At the GGA-PBEsol level, a two-dimensional (2D) nanosheet of cadmium(II) iodide shows an electron affinity of 3.55 eV. According to GGA-PBE, a two-dimensional (2D) nanosheet of Sn2SSe (+2.4% uniaxial strain along a shortest lattice vector, other dimensions held) has an energy relative to the unstrained cell of 3.603 meV/atom and a uniaxial stress, positive in tension of 1.056 N/m. According to PET-MAD-S 1.6 (machine-learned potential), NiTi3Si4 (space group Pm) (+1.5% biaxial strain in the (001) plane) has a volume of 14.2 Å³ per atom. According to MACE-MPA-0 (machine-learned potential), Al3In2P2As3 (space group R3m) has a volume of 24.5 Å³ per atom. According to HSE06@PBE, a sheet of GaS has a calculated smallest direct gap of 3.420 eV. According to SevenNet-0 (machine-learned potential), Pd2Si (space group Fm-3m) has a formation energy of -0.66 eV per atom. In the lab, Pd2Si (P-62m) shows a formation enthalpy of -240 kJ/mol (298 K). According to GGA-PBEsol, MoWO6 (space group Imma) (+1.5% uniaxial strain along [010]) has a calculated band gap of 0.17 eV. At the MACE-MPA-0 (machine-learned potential) level, VTaIn2O8 (space group Amm2) (-1.2% uniaxial strain along [010]) shows an energy relative to the unstrained cell of 0.780 meV/atom and a uniaxial stress, positive in tension of -1.371 GPa. At the GFN1-xTB (tight binding) level, beta-Si3N4 (space group P63/m) (+3.6% uniaxial strain along [11-20]) shows a volume of 11.5 Å³ per atom. As measured, unstrained Si3N4 (P63/m) has a volume of 10.39 Å³/atom (200 K, diffraction). At the GGA-PBEsol level, Ba6SiGeO10 (space group I-42m) shows a formation energy of -2.76 eV per atom. At the PBE+D3(BJ) level, Ga7InTe3Se5 (space group P3m1) (remark: doubtful: the gap is so narrow that the bands may be inverted) shows a hole mass (harmonic mean over directions) of 0.108 m_e. According to GGA-PBE, MoW3S4Se4 (space group Pm) (+0.75% uniaxial strain along [010]) has a hole mass (harmonic mean over directions) of 0.764 m_e. According to GGA-PBEsol, InSc4N5 (space group R-3m) (remark: without LO-TO splitting) has a highest zone-center phonon of 639 cm⁻¹. At the r²SCAN level, Ti5CN4 (space group Immm) shows a calculated band gap of 0.00 eV. At the GGA-PBEsol level, ilmenite TiFeO3 (space group R-3) (-1% uniaxial strain along [0001]) shows a mean transverse strain of 0.274 %. According to rSCAN, AlGaIn2As4 (space group Pmm2) has a calculated band gap of 0.75 eV. According to PBE+D3(BJ), MgO (space group Fm-3m) has a density of 3.593 g/cm³, a mean distance to the nearest neighbour of 2.104 Å, a lattice constant a of 4.208 Å and a mean distance from the Mg site to its 2 nearest neighbours of 2.104 Å. Experimentally, it has a density of 3.584 g/cm³ (X-ray diffraction) and a = 4.212 Å (powder, 298 K, fine-grained sample, X-ray camera). At the rev-vdW-DF2 level, half-Heusler ZnNiSb (+1% uniaxial strain along [111]) shows a density of states within about 0.2 eV of the Fermi level of 0.369 states/eV per atom and a mean Fermi velocity of 8.524 10⁵ m/s. At the GGA-PBEsol level, A15 Nb3Pt (space group Pm-3n) shows a density of states within about 0.2 eV of the Fermi level of 1.208 states/eV per atom. At the GGA-PBEsol level, Sc2ZnSn (space group P4/mmm) (on the lattice of Sc2ZnPb) shows a lowest optical phonon at the zone centre (negative if imaginary) of 99.35 cm⁻¹. According to RPBE, lutetium niobate (space group P2_1) (remark: doubtful: it includes the strain energy of another functional's geometry) has a formation energy of -2.85 eV per atom. At the MACE-MPA-0 (machine-learned potential) level, AlGa2As3 (space group Imm2) shows a formation energy of -0.40 eV per atom. At the r²SCAN level, strontium disilicide (space group R-3m) shows a formation energy of -0.40 eV per atom. As measured, SrSi2 (I41/amd) has a formation enthalpy of -120.9 kJ/mol (298 K, Knudsen effusion mass spectrometry and weight loss). At the PET-OMAD-S (machine-learned potential) level, hafnium mononitride (space group Fm-3m) (on the lattice of InN) shows a longitudinal speed of sound in a polycrystal of 5.039 km/s, a transverse speed of sound in a polycrystal of 3.051 km/s and an elastic Debye temperature of 431.7 K. When unstrained HfN (B1, Fm-3m) is measured, the Debye temperature is 421 K (calorimetric, computed per mole of metal atoms only, low-temperature specific heat). At the rev-vdW-DF2 level, AlB2N3 (space group C2/m) shows a formation energy of -1.04 eV per atom. At the SevenNet-l3i5 (machine-learned potential) level, Ti2LuCsO6 (space group Amm2) (at 6 GPa) shows a volume of 12.3 Å³ per atom. According to WC, bismuth scandate (space group R-3c) has a calculated smallest direct gap of 2.009 eV. According to HSE06@PBE, a two-dimensional (2D) nanosheet of gallium(II) telluride has a calculated band gap of 2.01 eV. According to r²SCAN, MnNa4N2S (space group P4/mmm) (at 6 GPa) has a density of states within about 0.2 eV of the Fermi level of 0.223 states/eV per atom. At the GGA-PBEsol level, CaMgTi2O6 (space group I-42m) shows a density of 4.000 g/cm³, a mean distance to the nearest neighbour of 2.010 Å, a lattice constant a of 5.272 Å, a lattice constant c of 7.650 Å and a mean distance from the Mg site to its 12 nearest neighbours of 2.669 Å. According to r²SCAN, Ni3PtGeSi3 (space group Pm) has a density of states within about 0.2 eV of the Fermi level of 0.281 states/eV per atom. At the r²SCAN level, anti-K2NiF4-type Ca4As2O shows a bulk modulus of 62 GPa.